First-principles data

ThCr2Si2-type BaRh2As2 [I4/mmm], +2% uniaxial strain along [100]
functional: PW91
volume: 22.0 Å³/atom

rutile O₂Sn, (001)-plane biaxial strain: +3%
functional: PW91
volume: 13.5 Å³/atom
observed: unstrained O2Sn (P42/mnm): volume 11.92 Å³/atom (diffraction)

beta-quartz O₂Si, (101̄0)-plane biaxial strain: +1.2%
functional: r2SCAN meta-GGA
volume: 13.8 Å³/atom
observed: unstrained O2Si (P6222): volume 13.23 Å³/atom (diffraction)

In2GaB2P5 [R3m]
functional: DFT (PBEsol)
volume: 18.4 Å³/atom

CoCu2Al [P4/mmm]
functional: DFT (PBE)
volume: 12.3 Å³/atom

β-Si₂Sr [I4₁/amd, No. 141], (110)-plane biaxial strain: +1.5%
functional: RPBE
volume: 24.4 Å³/atom
observed: unstrained Si2Sr (I41/amd): volume 22.63 Å³/atom (diffraction)

N₄Zr₃ [I4̄3d, No. 220]
functional: DFT (PBEsol)
volume: 15.6 Å³/atom

BaFe₂O₆Ti [R3, No. 146]
functional: SevenNet-0 (machine-learned potential)
volume: 12.3 Å³/atom